| Formula | Space group | System | Theory | Remark | Result | experimental value |
|---|---|---|---|---|---|---|
| LaNbSe4 | P-4m2, #115 | on the lattice of YNbSe4 | DFT (PBE) | doubtful | D(E) averaged from about 0.2 eV below to about 0.2 eV above EF 0.299 states/eV per atom | - |
| VWSe2Te2 | P3m1 | on the lattice of TaWSe2Te2 | rev-vdW-DF2 | - | D(E) averaged from about 0.2 eV below to about 0.2 eV above EF 0.229 states/eV per atom; spin polarization around the Fermi energy -50.31 %; maximum local spin moment 0.834 μ_B | - |
| niobium disilicide | Fm-3m, #225 | - | DFT (PBEsol) | - | formation energy 0.32 eV per atom | NbSi2 (P6222): formation enthalpy = -138.2 kJ/mol |
| SnGeSi2O8 | P3, #143 | +2.4% biaxial strain in the (0001) plane | DFT (PBE) | - | volume per atom 19.1 A^3/atom | - |
| Ag3Ni3Sn2 | P-4m2, #115 | - | DFT-LDA | - | D(E) averaged from about 0.2 eV below to about 0.2 eV above EF 0.496 states/eV per atom | - |
| Pb2SnS4 | Ama2, #40 | - | DFT (PBE) | - | computed VBM–CBM gap 1.70 eV | - |
| 6H-silicon carbide | P6_3mc, #186 | started as P63mc | PBE+D3 | - | K0 219 GPa | bulk modulus = 215 GPa (6H, single crystal) |
| ThCu2Ge2 | P4/nmm | - | r2SCAN meta-GGA | - | D(E) averaged from about 0.2 eV below to about 0.2 eV above EF 0.264 states/eV per atom | - |
| SnTi3S8 | P-4, #81 | - | BLYP | doubtful: it relaxed to a cell whose proportions differ from the given one's by over 8% | formation energy -1.00 eV per atom | - |
| MgZnO2 | Pmn21 | - | DFT (PBE) | - | lattice parameter a 3.299 Å; unit-cell edge length b 11.38 Å; c lattice constant 5.227 Å; density 4.120 g cm⁻³; mean nearest-neighbour distance 1.991 Å; shortest Zn–X distance (X any atom) 1.992 Å | - |
| high quartz (silica) | - | -0.75% uniaxial strain along [1-100] | r2SCAN meta-GGA | - | elastic strain energy 0.373 meV/atom; axial stress under uniaxial loading (tensile positive) -0.993 GPa | - |
| Sn5MgO6 | P4mm, #99 | +0.75% biaxial strain in the (001) plane | PET-OMAD-S+D3(BJ) (machine-learned potential) | - | volume per atom 16.0 A^3/atom | - |
| niobium dioxide | Pa-3, #205 | - | SevenNet-l3i5 (machine-learned potential) | - | shear modulus (VRH average) 58.74 GPa; Hill Young's modulus EH 162.2 GPa; elastic constant C11 310.3 GPa; elastic constant C12 183.9 GPa; elastic constant C44 55.97 GPa; ν_VRH 0.380 | NbO2 (tetragonal, I41/a): shear modulus = 97.19 GPa (296 K, Hill average from single-crystal constants, ultrasonic pulse), Poisson's ratio = 0.319 (296 K, Hill average from single-crystal constants, ultrasonic pulse) |
| ScBi2FeO6 | R3, #146 | - | PET-OMat-S (machine-learned potential) | not the ground state; without LO-TO splitting | maximum zone-center phonon frequency (no LO-TO splitting) 633 cm⁻¹ | - |
| ZrWN2 | P4/mmm, #123 | - | WC | - | D(E) averaged from about 0.2 eV below to about 0.2 eV above EF 0.532 states/eV per atom; mean Fermi velocity ⟨vF⟩ 5.991 10⁵ m/s | - |
| gallium vanadate | Cmmm, #65 | - | HSE06 hybrid DFT | - | computed direct gap Eg,dir 1.721 eV | - |
| CdZnTe2 | P3m1 | - | DFT-LDA | - | volume per atom 29.6 A^3/atom | - |
| MgZn4O5 | Cm, #8 | - | r2SCAN meta-GGA | - | volume per atom 11.8 A^3/atom | - |
| Y2VPO8 | I-4m2, #119 | -2% biaxial strain in the (001) plane | r2SCAN meta-GGA | - | lattice parameter a 6.886 Å; c lattice constant 6.233 Å; density 4.357 g cm⁻³; mean nearest-neighbour distance 1.726 Å; shortest center-to-vertex distance in the P coordination polyhedron 1.541 Å; maximum first-shell bond length around phosphorus 1.541 Å | - |
| BaPb3 | R-3m, #166 | -2% uniaxial strain along [0001] | DFT-LDA | - | lattice parameter a 7.230 Å; c lattice constant 24.69 Å; density 10.15 g cm⁻³; mean nearest-neighbour distance 3.319 Å; shortest center-to-vertex distance in the Ba coordination polyhedron 3.518 Å; maximum first-shell bond length around barium 3.627 Å | unstrained BaPb3 (Mg3In type, R-3m): density = 9.62 g/cm³ (single crystal, X-ray density, single-crystal X-ray diffraction); unstrained BaPb3 (R-3m): a = 7.291, c = 25.644 Å (diffraction) |
| CoNi3Ge2Si2 | Pm, #6 | - | DFT (PBE) | - | shortest center-to-vertex distance in the Si coordination polyhedron 2.270 Å; maximum first-shell bond length around silicon 2.793 Å | - |
| AgPbN | P6_3mc, #186 | on the lattice of AgSnN | DFT (PBE) | - | mean nearest-neighbour distance 2.369 Å; mean Pb-site bond distance (CN = 3) 2.280 Å | - |
| LiAsNF | R3m, #160 | - | PW91 | - | me* 0.64 mₑ | - |
| rutile tin dioxide | P4_2/mnm, #136 | +2% biaxial strain in the (110) plane | AM05 | - | computed VBM–CBM gap 0.53 eV | unstrained SnO2 (rutile, P42/mnm): band gap = 3.5 eV |
| LiMgPdHg | F-43m | - | DFT (PBE) | - | softest optical mode frequency at q = 0 (negative if unstable) 114.8 cm⁻¹ | - |
| SiGe5N8 | Pm, #6 | -3% biaxial strain in the (010) plane, other dimensions held | HSE06@PBE | - | computed direct gap Eg,dir 4.678 eV | - |
| Cd2SnGeO6 | R3, #146 | - | DFT (PBE) | - | direction-averaged hole mass mh (harmonic mean) 2.030 mₑ | - |
| TiTaS3Te | P3m1, #156 | - | r2SCAN meta-GGA | doubtful: it includes the strain energy of another functional's geometry | formation energy -1.08 eV per atom | - |
| Ba2TiSnO6 | P4/mmm, #123 | +0.8% biaxial strain in the (001) plane | r2SCAN meta-GGA | - | lattice parameter a 5.790 Å; c lattice constant 4.057 Å; density 6.560 g cm⁻³; mean nearest-neighbour distance 2.183 Å; shortest center-to-vertex distance in the Ba coordination polyhedron 2.882 Å; maximum first-shell bond length around barium 2.895 Å | - |
| rock-salt cadmium telluride | Fm-3m, #225 | - | HSE03 | - | computed VBM–CBM gap 0.00 eV | CdTe (phase not stated): band gap = 1.5 eV (rounded value) |
| W3VSi8 | C2/m, #12 | - | PET-OMat-S (machine-learned potential) | - | shear modulus (VRH average) 154.0 GPa; Hill Young's modulus EH 368.9 GPa | - |
| SiV2MoO10 | - | two-dimensional crystal, +1.5% uniaxial strain in its plane, at right angles to a shortest lattice vector | DFT-LDA | - | E_vac − E_CBM 6.61 eV | - |